r2SCAN run on RbYSnBr6 [P312] finished: heat of formation = -1.82 eV/atom
PBEsol run on TiTaC2 [P-3m1] finished: electron-phonon resistivity at 300 K = 24.4 uOhm cm
vdW-DF run on MoS2 [R-3m] finished: atomic volume = 19.9 A^3/atom [lab value: MoS2 (R3m): volume 17.73 Å³/atom (diffraction)]
r2SCAN+rVV10 run on RhCu [Amm2] finished: theoretical band gap = 0.00 eV